Computed values

TlSrHg<sub>2</sub> in Fm-3m, #225, on the lattice of NaSrHg2; DFT (PBEsol); frequency of the lowest Γ-point optical mode (negative values denote imaginary frequencies): 55.40 cm^-1
β-silicon nitride in P6<sub>3</sub>/m, #176, started as P63; DFT (PBE); frequency of the lowest Γ-point optical mode (negative values denote imaginary frequencies): 176.8 cm^-1; direction-averaged optical dielectric constant: 4.267; polarization-averaged long-wavelength refractive index: 2.066; extraordinary minus ordinary refractive index: 0.020; vs lab value: electronic permittivity 4, refractive index 2.11 (β, at 589 nm, greatest principal value, depends strongly on additives or impurities)
CoPt<sub>2</sub>Si<sub>6</sub> in I4/mmm, #139; DFT (PBE); frequency of the lowest Γ-point optical mode (negative values denote imaginary frequencies): 80.44 cm^-1
MoWN<sub>2</sub> in P-6, #174; SevenNet-l3i5 (machine-learned potential); frequency of the lowest Γ-point optical mode (negative values denote imaginary frequencies): -123.2 cm^-1
HfSi5N8 in I-4; DFT-LDA; frequency of the lowest Γ-point optical mode (negative values denote imaginary frequencies): 50.23 cm^-1; direction-averaged optical dielectric constant: 5.273; polarization-averaged long-wavelength refractive index: 2.296; extraordinary minus ordinary refractive index: 0.026
L10 NiZn in P4/mmm, #123, -1% uniaxial strain along [110]; optB88-vdW; frequency of the lowest Γ-point optical mode (negative values denote imaginary frequencies): 200.8 cm^-1
BaSrZr<sub>2</sub>O<sub>6</sub> in Imm2, #44; MACE-MPA-0+D3(BJ) (machine-learned potential); frequency of the lowest Γ-point optical mode (negative values denote imaginary frequencies): -34.52 cm^-1
AgNO2 in Imm2, +2.4% uniaxial strain along [100], other dimensions held; r2SCAN+D3(BJ); frequency of the lowest Γ-point optical mode (negative values denote imaginary frequencies): 43.98 cm^-1
TaTi<sub>3</sub>Si<sub>4</sub> in Pmmm, #47; PET-OMat-S (machine-learned potential); frequency of the lowest Γ-point optical mode (negative values denote imaginary frequencies): -26.67 cm^-1
WRu in P-6m2, #187; DFT (PBE); frequency of the lowest Γ-point optical mode (negative values denote imaginary frequencies): 115.7 cm^-1
1T-hafnium disulfide, -1% biaxial strain in the (0001) plane; DFT-LDA; frequency of the lowest Γ-point optical mode (negative values denote imaginary frequencies): 155.8 cm^-1
PbSi2N4 in Cc; DFT (PBE); frequency of the lowest Γ-point optical mode (negative values denote imaginary frequencies): 74.64 cm^-1
SiGe in P1, #1, at 2.5 GPa; SevenNet-0 (machine-learned potential) (remark: doubtful); frequency of the lowest Γ-point optical mode (negative values denote imaginary frequencies): 83.19 cm^-1
HgSiCS in P3m1, #156; DFT (PBEsol); frequency of the lowest Γ-point optical mode (negative values denote imaginary frequencies): 40.81 cm^-1
YSb5O12 in R-3m; MACE-MPA-0 (machine-learned potential); frequency of the lowest Γ-point optical mode (negative values denote imaginary frequencies): 53.44 cm^-1
Y3InS3Se3 in R3m; PET-OMAD-S+D3(BJ) (machine-learned potential); frequency of the lowest Γ-point optical mode (negative values denote imaginary frequencies): 23.19 cm^-1